InSb2Se4Br (C2/m): calculated and measured properties

Volume
- calculated, r2SCAN+rVV10: 27.71 Å³/atom
- calculated, DFT (PBEsol): 26.92 Å³/atom
- calculated, SCAN: 28.23 Å³/atom
- calculated, PBE0: 29.04 Å³/atom
- calculated, HSEsol: 27.12 Å³/atom
- calculated, r2SCAN meta-GGA: 28.79 Å³/atom
- calculated, DFT-LDA: 25.92 Å³/atom
- calculated, AM05: 27.94 Å³/atom
- calculated, revPBE+D3: 26.35 Å³/atom
- calculated, DFT (PBE): 29.64 Å³/atom
- calculated, HSE06 hybrid DFT: 28.48 Å³/atom
- calculated, optB88-vdW: 28.36 Å³/atom
- calculated, HSE06+D3: 26.07 Å³/atom
- calculated, rVV10: 28.89 Å³/atom
- expt.: 27.35 Å³/atom (293 K, diffraction)

Band gap
- calculated, LAK, on the r2SCAN+rVV10 structure: 1.46 eV
- calculated, an optimally tuned hybrid with spin-orbit coupling, on the r2SCAN+rVV10 structure: 1.52 eV
- calculated, DFT-LDA: 0.87 eV
- calculated, PBEsol-1/2, on the r2SCAN+rVV10 structure: 1.81 eV
- calculated, DFT (PBEsol): 0.92 eV
- calculated, PBE0: 2.28 eV
- calculated, SCAN: 1.15 eV
- calculated, MS2: 1.24 eV
- calculated, HSE06 hybrid DFT: 1.60 eV
- calculated, r2SCAN meta-GGA: 1.32 eV
- calculated, evGW0, on the r2SCAN+rVV10 structure: 1.77 eV
- calculated, G0W0@r2SCAN, on the r2SCAN+rVV10 structure: 1.70 eV
- calculated, DFT (PBE): 1.07 eV
- calculated, PBEsol with ACBN0's U's, on the r2SCAN+rVV10 structure: 1.27 eV
- expt.: 1.35 eV (UV-vis diffuse reflectance)